r2SCAN run on Cr2NdGe2N (space group No. 123) finished: mean atomic volume = 15.7 Å3/atom
r2SCAN run on USc3N4 (space group No. 65) finished: mean atomic volume = 12.3 Å3/atom
r²SCAN+D4 run on NbTe3 (space group No. 63) finished: mean atomic volume = 27.1 Å3/atom
LDA run on Al5Zn12Ca2 (space group No. 166) finished: mean atomic volume = 15.6 Å3/atom
r²SCAN+D4 run on AsTe (space group No. 164) finished: mean atomic volume = 26.9 Å3/atom
r2SCAN run on monoclinic AlGaO3 finished: mean atomic volume = 9.8 Å3/atom
r2SCAN run on La12Ni6Ga (space group Im-3) finished: mean atomic volume = 27.6 Å3/atom
r²SCAN+rVV10 run on Ca3PdAs2 (space group Pnma) finished: mean atomic volume = 23.7 Å3/atom
r2SCAN run on Sc20Ir11 (space group Amm2), no spin finished: mean atomic volume = 19.7 Å3/atom
r²SCAN+rVV10 run on CaNi2P2 (space group I4/mmm) finished: mean atomic volume = 14.0 Å3/atom
r2SCAN run on Th5Gd (space group No. 65) finished: mean atomic volume = 32.3 Å3/atom
r2SCAN run on Al2GaMn3 (space group No. 65) finished: mean atomic volume = 13.9 Å3/atom
r²SCAN+rVV10 run on AuSr2P (space group No. 11) finished: mean atomic volume = 27.5 Å3/atom
r²SCAN+rVV10 run on MgTeO4 (space group No. 13) finished: mean atomic volume = 10.9 Å3/atom
PBE0 run on TiSc15Mg8O32 (space group No. 166) finished: mean atomic volume = 11.9 Å3/atom
r2SCAN run on Fe3LaSr2O9 (space group No. 164) finished: mean atomic volume = 11.5 Å3/atom
r²SCAN+rVV10 run on Bi2I4O13 (space group No. 19) finished: mean atomic volume = 15.4 Å3/atom; vs experiment: volume = 15.62 Å³/atom (163 K, diffraction)
r²SCANh run on Ag2BeGeS4 (space group I-4) finished: mean atomic volume = 19.7 Å3/atom
r²SCAN+U run on Ca7Ni12VO32 (space group P1) finished: mean atomic volume = 11.0 Å3/atom
r2SCAN run on BeCd3Se4 (space group No. 215) finished: mean atomic volume = 25.4 Å3/atom
r²SCAN+rVV10 run on Na2GeSe3 (space group No. 14) finished: mean atomic volume = 25.9 Å3/atom
r2SCAN run on Nb12CuBi3O36 (space group No. 1) finished: mean atomic volume = 12.9 Å3/atom
r²SCAN+rVV10 run on lakargiite (ZrCaO3) finished: mean atomic volume = 12.8 Å3/atom; vs experiment: volume = 12.87 Å³/atom (diffraction)
r²SCAN+rVV10 run on TaTe2Cl6 (space group No. 2) finished: mean atomic volume = 28.2 Å3/atom; vs experiment: volume = 28.74 Å³/atom (diffraction)
r2SCAN run on CuSbF6 (space group No. 225) finished: mean atomic volume = 16.4 Å3/atom
r²SCAN+rVV10 run on Cd4Al6O12Te (space group I-43m) finished: mean atomic volume = 15.6 Å3/atom
r²SCANh run on Cu12SbO16P3 (space group No. 156) finished: mean atomic volume = 11.8 Å3/atom
r2SCAN run on Co4Mn3Ge (space group No. 123) finished: mean atomic volume = 11.5 Å3/atom
r2SCAN run on ThPd2Ge2 (space group I4/mmm) finished: mean atomic volume = 18.9 Å3/atom
optB86b-vdW run on PtNa2S2 (space group No. 36) finished: mean atomic volume = 20.0 Å3/atom
r2SCAN run on Pd4AuCd3 (space group Pmmm) finished: mean atomic volume = 16.7 Å3/atom
r²SCAN+rVV10 run on Pb3O2Br2 (space group C2/m) finished: mean atomic volume = 25.1 Å3/atom; vs experiment: Pb3O2Br2 (Pnma): volume = 25.20 Å³/atom (diffraction)